Simulation summary

Formula & Space group & Functional & Remark & Result & observed \\
\hline
cubic Laves phase YIr2 & - & HSE & - & a-axis length 7.517 angstrom & a = 7.518 Å (C15) \\
Ba4Ga4SnSe12 & P-421c, No. 114 & optB88-vdW & - & calculated VBM–CBM gap 1.2 eV & band gap = 2.16 eV (tetragonal) \\
cubic TiBr4 & - & vdW-DF3-opt2 & - & volume per atom 34 Å³/atom & volume = 35.67 Å³/atom (diffraction) \\
orthorhombic SiSe2 & - & vdW-DF-cx & - & a-axis length 6.016 angstrom; lattice parameter b 9.262 angstrom; cell parameter along the c axis 5.872 angstrom & a = 5.998 Å (structure determination, on the paper's own axes) \\
BaFeSi4O10 & P4/ncc, No. 130 & r²SCAN+D4 & - & bulk modulus B_0 92 GPa & bulk modulus = 62 GPa (gillespite I (tetragonal), single crystal, isothermal, static compression) \\
GdSi & Pnma, No. 62 & RPBE & in its own antiferromagnetic order & magnetization M 0.0 μB/atom & saturation moment per atom = 3.65 μB (single crystal, in a saturating field, 4.2 K, pulsed-field magnetization up to 40 T) \\
zinc-blende CdS & F-43m, No. 216 & vdW-DF-cx & - & longitudinal elastic wave velocity 4.10 km s⁻¹; transverse sound velocity v_t 1.81 km s⁻¹; Θ_D 205 K & CdS (P63mc): transverse speed of sound = 1.8 km/s (300 K); CdS (hexagonal, point group 6mm, P63mc): longitudinal speed of sound = 4.5 km/s (single crystal, extensional mode); CdS (wurtzite, P63mc): Debye temperature = 215 K (calorimetric, low-temperature limit) \\
Os2Si3 & Pbcn, No. 60 & OFR2 & - & a-axis length 11.174 angstrom; lattice parameter b 8.958 angstrom; cell parameter along the c axis 5.587 angstrom & a = 11.094, b = 8.927, c = 5.551 Å (diffraction, on the paper's own axes) \\